| Formula | Symmetry | System | Functional | Remark | Result | experiment |
|---|---|---|---|---|---|---|
| HfZrSi2O8 | I-4, no. 82 | - | LAK | - | calculated bandgap energy 5.0 eV | - |
| ZrSi2O6 | C222, no. 21 | - | SCAN | - | calculated bandgap energy 5.5 eV | - |
| Cs4BiTaCl12 | R-3m, no. 166 | - | r2SCAN | doubtful: it includes the strain energy of another functional's geometry | E_form -1.9 eV/atom | - |
| TaAl | P4/mmm, no. 123 | - | SevenNet-0 (machine-learned potential) | - | mean atomic volume 17 Å³ per atom | - |
| Pt2Ni2SiGe3 | Pm, no. 6 | - | RPBE | doubtful: it includes the strain energy of another functional's geometry | E_form -0.4 eV/atom | - |
| SrPbZr2O6 | Pmm2 | at 5 GPa | PBE | - | cell length a 4.117 Å; lattice parameter b 8.264 Å; c 4.199 Å; crystallographic density D_x 6.662 g cm⁻³; mean NN distance 2.152 Å; distance from strontium to the closest atom in its first coordination shell 2.702 Å | - |
| L1₁-ordered PtCu | - | - | LDA | - | density of states N(E) averaged over approximately E_F ± 0.2 eV 0.409 states/eV per atom; mean Fermi velocity ⟨v_F⟩ 7.626 10⁵ m/s; energy per atom referenced to the P3m1 structure -57.62 meV atom⁻¹ | - |
| B2NP | Cm, no. 8 | - | MACE-MPA-0 (machine-learned potential) | - | G_VRH 104.7 GPa; E_VRH 265.8 GPa; Poisson's ratio (Voigt–Reuss–Hill average) 0.269; theoretical Vickers hardness (H_v, empirical model) 15.81 GPa; v_L (polycrystal) 10.32 km/s; transverse wave speed c_T in a polycrystalline solid 5.797 km/s | - |
| Pb2ZnSSe2 | I-4m2, no. 119 | - | r2SCAN | - | min. optical phonon freq. at Γ (imag. as negative) -50.53 cm-1 | - |
| hieratite (K2SiF6) | - | +1.5% strain applied along the [111] axis | PBEsol | - | min. optical phonon freq. at Γ (imag. as negative) 33.83 cm-1; average ε_∞ 1.912; directionally averaged long-wavelength refractive index 1.383; optical birefringence (extraordinary minus ordinary) 0.000 | unstrained K2SiF6 (Fm-3m): refractive index = 1.34 (at 589 nm) |
| antiperovskite Sr3SnO | - | -3% strain applied along the [110] axis | r2SCAN | - | calculated bandgap energy 0.0 eV | - |
| KScTi2O6 | P4/mmm, no. 123 | - | HSE03 | - | calculated E_g^dir 3.239 eV | - |
| defect chalcopyrite HgGa2Te4 | - | - | GW (G0W0 from PBE) | - | calculated E_g^dir 1.388 eV | - |
| Al3P2As | P3m1, no. 156 | +0.8% (0001) biaxial strain | PBE | - | static k value 11 | - |
| Mg3Zn5SSe7 | Pm, no. 6 | -1.5% (010) biaxial strain | PBE | - | orientationally averaged effective hole mass (harmonic average) 0.385 m₀; strain energy E_s 3.534 meV atom⁻¹; half-trace of the in-plane stress tensor (compression negative) -1.493 GPa | - |
| Fe7Al2Ga2 | P-6m2, no. 187 | - | PBE | - | total magnetic moment per atom 1.3 μB/atom | - |